[PET-OMat-S (machine-learned potential)] cobalt(II) selenide (CoSe) (space group P63/mmc, No. 194), at 3 GPa (remark: without LO-TO splitting): highest optical phonon frequency at Γ = 236 cm⁻¹
[GGA-PBEsol] ordered AlP0.75As0.25 (space group I-42m, No. 121) (remark: without LO-TO splitting): highest optical phonon frequency at Γ = 428 cm⁻¹
[GFN1-xTB (tight binding)] silicon-I (remark: without LO-TO splitting): highest optical phonon frequency at Γ = 440 cm⁻¹; vs experiment: highest zone-centre phonon 520 cm⁻¹ (diamond cubic, single crystal, micro-Raman)
[DFT-LDA] rhombohedral molybdenum diselenide (remark: without LO-TO splitting): highest optical phonon frequency at Γ = 352 cm⁻¹; vs experiment: MoSe2 (2H, P63/mmc): highest zone-centre phonon 353 cm⁻¹ (few layers, film, 2 layers, 300 K, confocal Raman)
[optB88-vdW] rock-salt AlAs (space group Fm-3m) (remark: without LO-TO splitting): highest optical phonon frequency at Γ = 144 cm⁻¹; vs experiment: AlAs (zinc blende, F-43m): highest zone-centre phonon 363 cm⁻¹ (Raman)
[GFN1-xTB (tight binding)] ordered Si0.5Ge0.5 (space group R-3m, No. 166), -1% uniaxial strain along [11-20] (remark: without LO-TO splitting): highest optical phonon frequency at Γ = 389 cm⁻¹; vs experiment: Si0.5Ge0.5 (diamond-type random alloy, Fd-3m): highest zone-centre phonon 490 cm⁻¹ (film, 300 K, Raman scattering)
[MACE-MPA-0 (machine-learned potential)] Al2GeSiO7 (space group Cm) (remark: without LO-TO splitting): highest optical phonon frequency at Γ = 1081 cm⁻¹
[PET-OMat-S+D3(BJ) (machine-learned potential)] ordered Cs0.5Na0.5PbCl3 (space group P4/mmm, No. 123) (remark: without LO-TO splitting): highest optical phonon frequency at Γ = 236 cm⁻¹
[PET-MAD-S 1.6 (machine-learned potential)] Li2AgVO4 (space group P-6m2) (remark: without LO-TO splitting): highest optical phonon frequency at Γ = 791 cm⁻¹
[SevenNet-l3i5 (machine-learned potential)] Na2V2O3S3 (space group R3m, No. 160) (remark: without LO-TO splitting): highest optical phonon frequency at Γ = 782 cm⁻¹
[PET-OMat-S (machine-learned potential)] Co10Pt5Ni (space group Pm, No. 6) (remark: without LO-TO splitting): highest optical phonon frequency at Γ = 255 cm⁻¹
[PET-MAD-S 1.6 (machine-learned potential)] TiVCN (space group P4/mmm), on the lattice of TiNbCN (remark: without LO-TO splitting): highest optical phonon frequency at Γ = 544 cm⁻¹